Within MACE-MPA-0 (machine-learned potential), NaSnNbBiO$_6$ [F$\bar{4}$3m, no. 216] is found to have a cell volume per atom of 15 Å^3/atom.
Within MACE-MPA-0+D3(BJ) (machine-learned potential), RbLiNb$_2$O$_6$ [R3, no. 146] (remark: without LO-TO splitting) is found to have a highest Γ-point phonon frequency of 758 cm^-1.
Within PET-OMat-S (machine-learned potential), IrPtNi6Si8 [Pm] is found to have a formation energy per atom of -0.5 eV atom⁻¹.
Ir$_4$Ni$_4$Ge$_3$Si$_5$ [Pm, no. 6] was studied in DFT-PBE, where its density of states within about 0.4 eV of the Fermi energy equals 0.337 states/eV per atom.
Within DFT (LDA), anatase HfO2 [I41/amd] (remark: without LO-TO splitting) is found to have a highest Γ-point phonon frequency of 671 cm^-1. Experimentally, HfO2 (P21/c) has a highest zone-centre phonon of 773 cm⁻¹ (Raman scattering).
trirutile Cr$_2$TeO$_6$ ((001) biaxial strain, ε = +1.5%) was studied in DFT-HSE06 (remark: not the ground state), where its maximum local spin moment equals 2.897 Bohr magnetons. When unstrained Cr2TeO6 (P42/mnm) is measured, the ordered moment is 2.45 μB (for Cr, at 4.2 K, by neutron diffraction).
Within DFT (LDA), GaAl2N3 [Immm] is found to have a reciprocal of the direction-averaged inverse hole effective mass of 0.686 m₀.
Within Stillinger-Weber (force field), 10H-ZnS [P63mc] is found to have a cell volume per atom of 20 Å^3/atom. In the lab, it shows a volume of 19.76 Å³/atom (10-layer polytype, diffraction).
SbAs$_7$ [Pm, no. 6] ((100) biaxial strain, ε = +0.5%) was studied in PBE+D3(BJ), where its E$_{strained}$ − E$_{unstrained}$ equals 0.276 meV per atom and its half-trace of the in-plane stress tensor (compression negative) equals 0.393 GPa.
Within rev-vdW-DF2, CuFeSeTe [Pmm2, no. 25] ((001) biaxial strain, ε = +1.6%) is found to have a cell volume per atom of 22 Å^3/atom.
Within PET-OMat-S+D3(BJ) (machine-learned potential), CdI2-type SnSe$_2$ ((0001) biaxial strain, ε = +2%) is found to have a lowest zone-centre optic mode frequency (negative when imaginary) of 130.3 cm^-1.
AlSb [F$\bar{4}$3m, no. 216] was studied in DFT-r2SCAN, where its average high-frequency dielectric constant equals 10.14. Experimentally, AlSb (F-43m) has an electronic permittivity of 10.24 (300 K).